First-principles data

Experiment gives In2Ge2O7 (C2/m) a volume of 12.73 Å³/atom (300 K, diffraction). Within r²SCAN, In2Ge2O7 (Fd-3m) is found to have a volume per atom of 11 Å3/atom.
Within MACE-MPA-0 (machine-learned potential), monoclinic Ge2PdRu (P2_1) (ε_biax = +1.2% in the (001) plane) is found to have a strain energy per atom of 2.295 meV/atom and an average in-plane stress (σ_xx + σ_yy)/2 (tensile > 0) of 2.028 GPa.
orthorhombic Cl3Cs2I3Pb2 (Pmm2) (under 1 GPa) was studied in GGA-PBE, where its a equals 5.931 Å, its lattice constant b equals 8.404 Å, its lattice constant c equals 8.575 Å, its density equals 4.536 g/cm³, its ⟨d_NN⟩ equals 3.091 Å and its shortest I nearest-neighbour distance equals 3.051 Å.
Within GFN1-xTB (tight binding), orthorhombic S3W (Imma) (ε_biax = -1% in the (010) plane) is found to have a calculated E_gap of 0.0 eV.
monoclinic Ba2O6PbSn (C2/m) was studied in HSE06@PBE, where its calculated smallest valence-to-conduction band gap at the same k-point equals 1.002 eV.
trigonal Ge2SbScTe5 (P3m1) (ε_biax = +3% in the (0001) plane) was studied in rev-vdW-DF2, where its strain component in the direction normal to (0001) equals -2.450 %.
monoclinic Sb4Se3Te3 (C2/m) was studied in GGA-PBE (remark: doubtful: it includes the strain energy of another functional's geometry), where its formation enthalpy equals -0.2 eV atom⁻¹.
When TiN (Fm-3m) at ambient pressure is measured, the volume is 9.51 Å³/atom (diffraction). Within MEAM (force field), rock-salt TiN (Fm-3m) (at 6 GPa) is found to have a volume per atom of 9 Å3/atom.
Within GGA-PBE, tetragonal InSi (I-4m2) is found to have an average DOS within approximately ±0.2 eV of the Fermi level of 0.491 states/eV per atom and a Fermi-surface average of v_F of 10.12 10⁵ m/s.
Within GGA-PBE, orthorhombic CoFeMnNi (Pmm2) (remark: not the ground state) is found to have an average DOS within approximately ±0.2 eV of the Fermi level of 1.149 states/eV per atom, a Fermi-surface average of v_F of 2.361 10⁵ m/s, a DOS spin polarization near E_F of 34.54 % and a largest on-site spin moment of 2.125 Bohr magnetons.
Within GGA-PBEsol, rock-salt AsY is found to have a Voigt-Reuss-Hill Poisson ratio ν_VRH of 0.232, a polycrystalline longitudinal elastic wave velocity v_l of 5.201 km/s, a S-wave velocity of the polycrystalline material of 3.072 km/s and a Debye temperature Θ_D from the average sound velocity of 352.4 K.
GaAlP2 (P-4m2) was studied in LDA, where its volume per atom equals 20 Å3/atom.
Within LDA, monoclinic GeO4Zr (P2_1/m) is found to have a m_e* of 2.07 m_0.
trigonal CdS3Zn2 (P3m1) (ε_biax = -2.4% in the (0001) plane) was studied in GGA-PBE, where its calculated smallest valence-to-conduction band gap at the same k-point equals 1.349 eV.
Within GGA-PBE, HfTiB2 (P21/m) (+0.5% biaxial strain in the (001) plane) is found to have a longest B–X distance (X = first-shell neighbor) of 1.862 Å and a strain component in the direction normal to (001) of -0.255 %.
cubic HfSiW (F-43m) was studied in GGA-PBEsol (remark: without LO-TO splitting), where its highest phonon wavenumber at q = 0 (without LO–TO splitting) equals 237 1/cm.
BaCaRu2O6 (Imm2) was studied in GGA-PBE, where its volume per atom equals 13 Å3/atom.
Within GGA-PBEsol, PbF2 (Fm-3m) (started as fluorite) is found to have an energy relative to the Pnma phase of -13.63 meV/atom.
PbSi2N4 (I-42d) was studied in GFN1-xTB (tight binding) (remark: without LO-TO splitting), where its highest phonon wavenumber at q = 0 (without LO–TO splitting) equals 826 1/cm.
Within RPBE, trigonal AlIn2PSb2 (P3m1) (under 2 GPa) is found to have a calculated E_gap of 0.0 eV.
cubic AsLi2Na (Fm-3m) was studied in LDA, where its softest optical mode frequency at q = 0 (negative if unstable) equals 161.7 1/cm.
delta-CsI3Pb (Pnma) was studied in GGA-PBEsol, where its energy relative to the Pm-3m phase equals -54.55 meV/atom.
rhombohedral Hf2N5TiZr2 (R-3m) (ε_biax = +1% in the (0001) plane) was studied in SevenNet-l3i5 (machine-learned potential), where its volume per atom equals 12 Å3/atom.
Within GGA-PBEsol, orthorhombic CdCu2S2SnTe2 (Fmm2) (ε_biax = +3% in the (001) plane) is found to have a strain energy per atom of 8.439 meV/atom and an average in-plane stress (σ_xx + σ_yy)/2 (tensile > 0) of 1.761 GPa.